Within rVV10, PbSnSSe in Pm is found to have a calculated band gap of 0.62 eV.
Within PBEsol, Sr2Au2Sb in P4/mbm, tetragonal is found to have a K_0 of 53 GPa.
Within PBEsol, lead at the aluminum position (next to 6 Al, 2 Cu and 6 Ru) in Ru5CuAl6 in C2/m, monoclinic (1 in every 12 substituted) is found to have a density of states within about 0.4 eV of the Fermi energy of 0.514 states/eV per atom.
A neutral chromium-on-manganese antisite defect in MnCr2Se4 in Fd-3m, cubic (relative to the pure elements, supercell of 28 atoms) was studied in MS0 (remark: doubtful: it includes the strain energy of another functional's geometry), where its E_f equals 1.03 eV.
Within BLYP, LaYAuZn in P4mm (remark: doubtful: it includes the strain energy of another functional's geometry) is found to have an E_f of -0.65 eV atom⁻¹.
FeGe2 in I4/mcm was studied in PBEsol+DMFT, where its highest long-lived on-site d-electron moment in the paramagnetic (PM) phase equals 0.919 μB and its max. instantaneous d moment equals 1.891 μB.
TaNb3Se8 in R3m, rhombohedral was studied in r²SCAN+D3(BJ) (remark: doubtful: the cells may differ in a second way, such as a distortion that only some of them made, so their differences needn't come from the stated change), where its density of states within about 0.4 eV of the Fermi energy equals 0.637 states/eV per atom and its excess enthalpy over a mechanical mixture of R3m TaSe2 and R3m NbSe2 equals -5.711 meV per atom.
the α-Cu2V2O7(010) surface (10.2 Å thick) was studied in r²SCAN+D3(BJ) (remark: not the ground state), where its specific surface energy equals 0.66 J m-2.
Within HSE06, a (100) thin film of Ti2ZnAl3 (film thickness ~8 Å, plane indexed on the ordered lattice, In replacing the outermost Al atoms) is found to have a work function of 4.35 eV.
Within HSE06, a (010) thin film of Pt5In (thickness ≈ 8 Å, indexed as {110} in the underlying cubic cell) is found to have a work function of 5.25 eV.
Within PBEsol, InGaAl6N8 in P3m1, trigonal (remark: doubtful) is found to have a direction-averaged optical dielectric constant of 5.166 and a polarization-averaged long-wavelength refractive index of 2.273.
Experiment gives La7Rh3 (P63mc) a = 10.203, c = 6.505 Å (polycrystal, 295 K, powder X-ray diffraction). La7Rh3 in P63mc, hexagonal was studied in r2SCAN, where its a equals 10.09 Å and its c-axis length equals 6.652 Å.
Within r2SCAN, a neutral hafnium-site vacancy (next to 9 Ag and 1 Pd) in Hf2PdAg3 in P4mm, tetragonal (relative to the pure elements, supercell of 24 atoms) is found to have an E_f of 1.37 eV.
Within r²SCAN+rVV10, the SrGaAlSe4(101) surface in P4/nbm, tetragonal (9.6 Å thick) is found to have an EA of 3.57 eV.
Within rMS-RPBEl, a sheet of Mo2Se3Te in Pm (1 layer) (remark: doubtful) is found to have an IP of 5.04 eV.
A neutral Mg vacancy (site 5 of 5) in Mg12AuIn3 in P4/mmm (32-atom cell) was studied in r2SCAN, where its mean outward NN displacement Δr around the defect equals -0.024 Å and its displacement d_max of the most displaced host atom equals 0.096 Å.
In3BAs2Sb2 in Cm was studied in PBEsol, where its K_0 equals 58 GPa.
ZrIn3 in I4/mmm, tetragonal was studied in LDA, where its calculated band gap equals 0.00 eV.
Co3PtCu3 in R3m, rhombohedral was studied in EAM (force field), where its K_0 equals 147 GPa.
Within SOGGA, a neutral platinum-site vacancy (site 3 of 3) in La4Pt3Zn in Pmm2, orthorhombic (relative to the pure elements, supercell of 32 atoms) (remark: doubtful: it includes the strain energy of another functional's geometry) is found to have an E_f of 2.59 eV.
Within PBEsol, palladium at the vanadium position in L10 VIr in P4/mmm, tetragonal (1 in every 16 substituted) (remark: doubtful: the average over energy may be far from the value at the Fermi level itself, and can even change the other way) is found to have a density of states within about 0.4 eV of the Fermi energy of 1.036 states/eV per atom.
Within HSE06, barium at the potassium position (10-fold site) in K3PdH5 in P4/mbm, tetragonal (1 in every 12 substituted) is found to have a calculated largest eigenvalue gap in the neighborhood of the Fermi level of 3.457 eV, a calculated occupied-unoccupied gap of 0.308 eV, a total magnetization of the cell of 1 μB and a highest spin magnetic moment among all atomic sites of 0.042 μB.
Within BEEF-vdW, Co2GaSn3 in Fmm2, orthorhombic is found to have a mean atomic volume of 17.8 Å^3/atom.
A neutral Nb vacancy in CsBiNb2O7 in Pmc21 (44-atom cell) was studied in HISS, where its calculated occupied-unoccupied gap equals 1.695 eV, its total magnetization of the cell equals 3 μB and its highest spin magnetic moment among all atomic sites equals 0.674 μB.